Task: estimate the r²SCAN+rVV10 result for orthorhombic Ba2PdGeSi2 (Pmm2).
Answer: volume per atom 25.9 Å^3/atom

Task: estimate the r²SCAN result for rhombohedral Be3AsN (R3c).
Answer: volume per atom 9.5 Å^3/atom

Q: What does r²SCAN give for triclinic PbHf15O32 (P1)?
A: The shear modulus is 97 GPa and the Young's modulus E is 250 GPa.

Q: What does r²SCAN+U+rVV10 give for trigonal MnInReO7 (P-3) (remark: the magnetic order is undecided)?
A: The maximum local magnetic moment is 2.61 μB, the volume magnetization μ0M is 0.27 T and the ferromagnetic stabilization energy relative to the lowest competing magnetic order is 0.0 meV per magnetic atom.

Task: estimate the r²SCAN result for BiO2 (C2/c).
Answer: net magnetization 0.00 μB per atom

Task: estimate the r²SCAN result for orthorhombic Hf2GaGe (Pmma).
Answer: bulk modulus K 136 GPa

Q: What does HSE give for NaSnP (Pnma)?
A: The theoretical band-gap energy is 0.29 eV.
Measurements on NaSnP (P63mc) find a band gap of 0.95 eV (powder, diffuse reflectance).

Q: What does GGA-PBEsol give for tetragonal Ba2Sc2O5 (P4/mmm)?
A: The volume per atom is 15.3 Å^3/atom.

Task: estimate the r²SCAN result for orthorhombic ZnGa2SnN4 (230) (Pmn21).
Answer: surface energy σ 1.70 J/m2

Q: What does r²SCAN give for cubic LiHfCu4 (F-43m)?
A: The volume per atom is 13.6 Å^3/atom.

Q: What does r²SCAN give for triclinic Ca2PbTiSi2O10 (P-1)?
A: The density ρ is 4.68 g/cc, the energy above the convex hull of competing phases is 19 meV/atom and the energy of cohesion is 5.92 eV per atom.

Task: estimate the r²SCAN result for hexagonal Ni2TiGe (P63/mmc).
Answer: enthalpy of formation -0.55 eV per atom

Q: What does r²SCAN give for orthorhombic LaTi3TaN5 (001) (Pmmn)?
A: The work function φ is 1.73 eV.

Q: What does r²SCAN give for CuAl2-type FeSn2?
A: The bulk modulus K is 81 GPa.

Q: What does r²SCAN give for tetragonal NaHg2GaSe4 (101) (I-4) (remark: may be polar)?
A: The surface energy σ is 0.24 J/m2.

Task: estimate the derived from HSE06, and from the study of doping limits (r²SCAN, against HSE06's band edges) result for tetragonal LiAlSi2As4 (P-42c).
Answer: width of the Fermi-level window between the doping limits 0.38 eV

Q: What does r²SCAN+rVV10 give for Sr4Bi3F17 (R-3)?
A: The enthalpy of formation is -3.50 eV per atom.

Q: What does r²SCAN give for cubic La3Ga3Ir2O12 (Ia-3d)?
A: The bulk modulus K is 166 GPa.

Task: estimate the HSE result for monoclinic CaBiNiTaO6 (Pc).
Answer: volume per atom 12.1 Å^3/atom

Task: estimate the r²SCAN result for the (001) surface of La7PdTa7MoO32 (P1).
Answer: surface energy σ 0.86 J/m2

Task: estimate the r²SCAN result for tetragonal Rh2InGa (102) (P4/mmm).
Answer: surface energy σ 1.32 J/m2

Task: estimate the r²SCAN result for Mg2Pa2O7 (Fd-3m).
Answer: density ρ 7.47 g/cc, energy above the convex hull of competing phases 163 meV/atom and energy of cohesion 6.66 eV per atom

Q: What does r²SCAN give for tetragonal Mn2FeRh4Sb (110) (I41/amd)?
A: The surface energy σ is 1.63 J/m2.

Q: What does r²SCAN give for orthorhombic TmMnFe5Sn6 (Cmm2)?
A: The bulk modulus K is 97 GPa.